Simulation summary

Compound & Symmetry & Method & Remark & Result \\
\hline
Mg2ZnS3 & Cmc21 & a hybrid's calculation of manganese's light (HSE06 ΔSCF on r²SCAN+U's structure, scaled to measurement) & - & Eem(Mn²⁺) 2.212 eV \\
CsEr2Ag3Te5 & Cmcm & DFT-HSE06 & 4f levels left out & theoretical energy gap 1.67 eV \\